With PBEsol+D3(BJ), we obtain for CdZnTe2 (P-4m2) a volume per atom of 29.7 Å^3/atom.

With GGA-PBE, we obtain for Zr3TaFe2B (Fd-3m) a volume per atom of 16.7 Å^3/atom.

Calculations on Zn5S3Te2 (R3m, no. 160) (ε_[11-20] = -2%, uniaxial) with PET-MAD-S 1.6 (machine-learned potential) yield a volume per atom of 22.8 Å^3/atom.

Calculations on Si2GeSn (P-4m2, no. 115) (+0.5% biaxial strain parallel to (110)) with r2SCAN meta-GGA yield a volume per atom of 24.3 Å^3/atom.

Calculations on ZnSnSb2 (zinc tin antimonide) (I-42d, no. 122) with PET-MAD-S 1.6 (machine-learned potential) yield a volume per atom of 31.4 Å^3/atom.

With PBE+D3(BJ), we obtain for chalcopyrite silver aluminum disulfide a volume per atom of 21.2 Å^3/atom. In experiments on AgAlS2 (I-42d), the volume is 20.80 Å³/atom (diffraction).

Calculations on NbTiGa6 (C2/m, no. 12) with GGA-PBEsol yield a volume per atom of 15.4 Å^3/atom.

Calculations on WReS2Se2 (P-6m2) (at 6 GPa) with PBE+D3(BJ) yield a volume per atom of 17.0 Å^3/atom.

With PET-OMat-S (machine-learned potential), we obtain for Fe2TiO5 (Cmc21) (+3% uniaxial strain along [100]) a volume per atom of 11.9 Å^3/atom. Measurements on unstrained Fe2TiO5 (C2/c) find a volume of 10.43 Å³/atom (diffraction).

With PET-OMAD-S (machine-learned potential), we obtain for Ni2In3 (P-3m1, no. 164) (at 4 GPa) a volume per atom of 16.8 Å^3/atom. In experiments on Ni2In3 (P-3m1) at ambient pressure, the volume is 17.65 Å³/atom (diffraction).

Calculations on Nb2S3Se (P3m1, no. 156) with PBE+D3(BJ) yield a volume per atom of 19.3 Å^3/atom.

With DFT-LDA, we obtain for TiIr3O8 (P2/m, no. 10) (ε_[001] = +3%, uniaxial) a volume per atom of 10.4 Å^3/atom.

Calculations on BaCaRu2O6 (I-42m, no. 121) with DFT-LDA yield a volume per atom of 11.6 Å^3/atom.

Calculations on ZnCd3Te4 (P-43m) with PET-OMat-S (machine-learned potential) yield a volume per atom of 34.6 Å^3/atom.

With EAM (force field), we obtain for Fe2Co3Pt3 (P-4m2, no. 115) a volume per atom of 12.4 Å^3/atom.

Calculations on PtSi (platinum silicide) (P213, no. 198) with LAK yield a volume per atom of 15.3 Å^3/atom. In experiments on PtSi (Pnma), the volume is 14.79 Å³/atom (diffraction).

Calculations on Fe2CoNiB4 (Pm, no. 6) (+2% biaxial strain parallel to (001)) with GGA-PBE yield a volume per atom of 8.0 Å^3/atom.

Calculations on Ca3ZnO4 (Pm-3m) with r2SCAN meta-GGA yield a volume per atom of 12.9 Å^3/atom.

Calculations on Pb3CGe2 (P3m1, no. 156) with PET-OMat-S (machine-learned potential) yield a volume per atom of 28.7 Å^3/atom.

With PET-OMat-S (machine-learned potential), we obtain for La2MnSnO6 (C2/m, no. 12) (ε_[100] = +1%, uniaxial) a volume per atom of 14.0 Å^3/atom.

With MACE-MPA-0 (machine-learned potential), we obtain for Co4GeSi3 (R3, no. 146) (+0.5% biaxial strain parallel to (0001)) a volume per atom of 11.2 Å^3/atom.

Calculations on In2GaAlO6 (P-6m2, no. 187) with RPBE+D3 yield a volume per atom of 11.7 Å^3/atom.

With GGA-PBEsol, we obtain for La2YTaO7 (Cmmm, no. 65) (at 2.5 GPa) a volume per atom of 14.2 Å^3/atom.

Calculations on C (carbon) (R-3m, no. 166) with DFT-LDA yield a volume per atom of 8.6 Å^3/atom. Experimentally, C (Fd-3m) has a volume of 5.67 Å³/atom (323 K, diffraction).